Computed values

Formula; Symmetry; Functional; Remark; Result; experiment
orthorhombic diruthenium trisilicide; -; MS2; -; "lattice constant a 11.024 Å; lattice constant b 8.963 Å; lattice constant c 5.521 Å"; a = 10.991, b = 8.905, c = 5.495 Å (diffraction, on the paper's own axes)
2H-tungsten(IV) selenide; -; B3LYP; it relaxed far from the starting structure; "lattice constant a 3.361 Å; lattice constant c 22.481 Å"; a = 3.289, c = 12.988 Å
nickelous sulfate; Cmcm, No. 63; optB86b-vdW; in its own antiferromagnetic order; net magnetic moment 0.00 μB per atom; -
inverse spinel cobalt gallate; Imma, No. 74; PBE0; -; "lattice constant a 5.790 Å; lattice constant b 5.928 Å; lattice constant c 8.348 Å"; -